DFT results

With DFT-HSE06, we obtain for Cu(H2PO2)2 [Pbca] a calculated direct band gap of 4.31 eV.
With DFT-HSE06, we obtain for palladium diphosphide (PdP₂) [C2/c] a calculated direct band gap of 1.44 eV, a mass per unit volume of 5.57 g/cm³ and a signed distance to the hull of all other phases (positive above) of -205 meV/atom. Measurements on it find a density of 5.638 g/cm³ (x-ray).
Calculations on B1 yttrium nitride with DFT-HSE06 yield a calculated direct band gap of 1.56 eV. When YN (Fm-3m) is measured, the smallest direct gap is 1.45 eV (powder, optical absorption edge).
Calculations on CaSbF₅ [Pbcm] with DFT-HSE06 yield a calculated direct band gap of 6.26 eV.
With DFT-HSE06, we obtain for LiNb2O5 [Cc] a calculated direct band gap of 0.99 eV and a calculated band gap in the presence of spin-orbit coupling of 0.80 eV.
With DFT-HSE06, we obtain for GaSbTe [Pnma] a calculated direct band gap of 1.09 eV.
With DFT-HSE06, we obtain for ZnAlPS [R3m] a calculated direct band gap of 3.12 eV.
With DFT-HSE06, we obtain for spinel magnesium thioaluminate a calculated direct band gap of 3.53 eV. When MgAl2S4 (Pnma) is measured, the band gap is 4.14 eV (single crystal, 300 K, optical energy gap).
With DFT-HSE06, we obtain for Li3FeSi2O7 [P63] a calculated direct band gap of 4.23 eV.
With DFT-HSE06, we obtain for ScP₅ [P2₁/m] a calculated direct band gap of 1.18 eV.
With DFT-HSE06, we obtain for Cu2GaAlS4 [I-4] a calculated direct band gap of 2.61 eV.
Calculations on germanium tetrafluoride (GeF₄) [I-43m] with r2SCAN+rVV10 yield a calculated direct band gap of 6.69 eV.